Computed values

rVV10 predicts that germanium(II) telluride (GeTe) in P6₃/mmc, No. 194 has a mean atomic volume of 28.9 A^3/atom. As measured, GeTe (Fm-3m) has a volume of 26.81 Å³/atom (diffraction).